Simulation summary

According to DFT-LDA, potassium hexachlorotungstate(IV) (Fm3̄m, no. 225) has an average volume per atom of 22.9 A^3/atom. At the GGA-PBEsol level, Al5C3N (P63/mmc) (-2% uniaxial strain along [0001]) shows a lowest ω_opt(Γ) (< 0 if imaginary) of 88.96 cm^-1, a mean electronic dielectric constant ε∞ of 7.225 and a zero-frequency electronic refractive index (directional average) of 2.688. According to PBE+D3(BJ), ZrMoS₄ (P6̄m2, no. 187) has an average volume per atom of 19.3 A^3/atom. According to optB88-vdW, WMoS₂Te₂ (P3m1, no. 156) (sheared by +6.75% between the [11̄00] and [112̄0] axes) has a strain energy of 19.94 meV/atom and a σ_shear of 4.169 GPa. According to PW91, WSe3 (Pm-3m) has a calculated band gap of 0.00 eV. At the GGA-PBEsol level, cadmium(II) sulfide (Fm3̄m, no. 225) (using the MnS cell parameters) (remark: doubtful) shows a DOS near EF (about ±0.2 eV) of 0.061 states/eV per atom. At the PET-OMat-S (machine-learned potential) level, vacancy-ordered double perovskite rubidium hexachlorostannate shows an average volume per atom of 31.7 A^3/atom. Experiment gives it a volume of 28.94 Å³/atom (diffraction). According to GGA-PBE, FeAuNi₂ (R3̄m, no. 166) has a net magnetic moment μ of 1.00 μ_B/atom. According to r2SCAN meta-GGA, MnRu₂Co (P3m1, no. 156) (using the MnFe₂Co cell parameters) has a DOS near EF (about ±0.2 eV) of 0.875 states/eV per atom and an average electron speed at the Fermi level of 4.165 10⁵ m/s. At the GGA-PBE level, FePd₆Au (P4/mmm, no. 123) shows a DOS near EF (about ±0.2 eV) of 0.940 states/eV per atom, a spin polarisation near the Fermi level of -38.43 % and a largest atomic spin magnetic moment of 3.373 Bohr magnetons. According to SevenNet-l3i5 (machine-learned potential), Cs2AgPBr6 (P4/mmm) has an average volume per atom of 33.1 A^3/atom. According to r2SCAN meta-GGA, KLaHfTiO6 (F-43m) (at 8 GPa) has an average volume per atom of 12.3 A^3/atom.